Simulation summary

r²SCAN gives Ba2Sc2O5 in P4/mmm a mean atomic volume of 15.7 Å³/atom.
r²SCAN gives Ba$_{6}$RhP in R$\bar{3}$ a mean atomic volume of 50.3 Å³/atom.
r²SCAN gives Y$_{3}$Rh$_{3}$InSn$_{2}$ in Amm2 a mean atomic volume of 21.0 Å³/atom.
r²SCAN predicts that Gd4Ga2O9 in P21/c has a mean atomic volume of 14.5 Å³/atom.
r²SCAN+U gives Fe$_{3}$O$_{2}$F$_{4}$ in Cmmm a mean atomic volume of 11.2 Å³/atom.
r²SCAN gives Tl$_{8}$Bi in I4/mmm a mean atomic volume of 30.6 Å³/atom.
r²SCAN predicts that Pr$_{3}$Au$_{6}$Sn$_{5}$ in Pmmn has a mean atomic volume of 23.3 Å³/atom.
r²SCAN predicts that Y$_{3}$Co$_{2}$Ag in P4/mmm has a mean atomic volume of 20.9 Å³/atom.
r²SCAN predicts that CaPtAu$_{2}$Ga$_{4}$ in R$\bar{3}$m has a mean atomic volume of 19.7 Å³/atom.
r²SCAN gives RhPd in R$\bar{3}$m a mean atomic volume of 14.3 Å³/atom.
r²SCAN predicts that VRhP in P$\bar{6}$2m has a mean atomic volume of 13.3 Å³/atom.
r²SCAN gives VMn$_{4}$Ni$_{15}$ in P4/mmm a mean atomic volume of 11.1 Å³/atom.
r²SCAN+U gives K4CuNp3O12 in I4/mmm a mean atomic volume of 14.8 Å³/atom.
r²SCAN predicts that Rb3NaMg2Pb2 in Pm has a mean atomic volume of 41.8 Å³/atom.
r²SCAN predicts that Sc$_{4}$NiBi$_{2}$ in I4/mcm has a mean atomic volume of 23.6 Å³/atom.
r²SCAN+rVV10 predicts that Cs$_{2}$PbUS$_{4}$ in P2/m has a mean atomic volume of 30.7 Å³/atom.
r²SCAN predicts that Ca$_{3}$RhN$_{3}$ in P6$_{3}$/m has a mean atomic volume of 16.2 Å³/atom.
r²SCAN gives La$_{2}$NiPt$_{4}$Sb$_{3}$ in P$\bar{4}$m2 a mean atomic volume of 21.6 Å³/atom.
r²SCAN+rVV10 gives Ba3NBr3 in C2/m a mean atomic volume of 35.0 Å³/atom.
r²SCAN+U predicts that FeGeO$_{3}$ in C2/c has a mean atomic volume of 12.4 Å³/atom. In the lab, it shows a volume of 11.36 Å³/atom (diffraction).
r²SCAN+rVV10 gives C$_{6}$H$_{10}$N$_{18}$O$_{4}$ in P2$_{1}$/c a mean atomic volume of 9.6 Å³/atom. Experimentally, it has a volume of 9.88 Å³/atom (173 K, diffraction).
r²SCAN predicts that L12 TmIn$_{3}$ has a mean atomic volume of 23.9 Å³/atom. As measured, TmIn3 (Pm-3m) has a volume of 23.53 Å³/atom (diffraction).
r²SCAN+rVV10 gives C$_{30}$H$_{18}$N$_{10}$PtS$_{6}$ in P$\bar{1}$ a mean atomic volume of 11.7 Å³/atom.
r²SCAN+rVV10 gives Tl3NpSb2Se6 in C2/m a mean atomic volume of 28.9 Å³/atom.